Simulation summary

## Ga4Al2P3SbAs2 [Cm]
SCAN results
remark: doubtful: it includes the strain energy of another functional's geometry
formation energy referenced to the Cm phases of Ga4Al2P3As3 and Ga4Al2P3Sb3: 0.720 meV atom⁻¹

## InGaAlAs3 [P3m1], (11-20) surface, 8.3 Å film
HSE06@PBE results
calculated min. direct gap: 1.763 eV

## silver
DFT (PBE) results
cell volume per atom: 17.8 Å³ per atom
observed: volume 17.05 Å³/atom (293 K, diffraction)

## ordered Hf0.75Zr0.25O2 [Pmm2], neutral Hf-site vacancy (site 2 of 2), 24 atoms/cell
DFT (PBEsol) results
average outward displacement of the defect's nearest neighbors: 0.137 Å
maximum host-atom displacement Δr_max: 0.181 Å

## InGa3Al2N6 [P3m1], Se-on-N substitution (site 5 of 6), site fraction 1/18
r2SCAN+D3(BJ) results
remark: doubtful
total spin moment ms of the cell: 0.118 Bohr magnetons
highest spin moment of any atom: 0.005 Bohr magnetons

## TiSi2O6 [C2], Er-on-Ti substitution, site fraction 1/4
DFT (PBEsol) results
total spin moment ms of the cell: 4 Bohr magnetons
highest spin moment of any atom: 3.063 Bohr magnetons

## zincblende Sn0.5Ge0.5, (110) surface plane, 8.6 Å slab, dangling bonds saturated with H
DFT (PBE) results
calculated min. direct gap: 0.504 eV

## InGaSbBi [R3m], (11-20) surface, 4.5 Å film
DFT-LDA results
electron affinity χ: 3.74 eV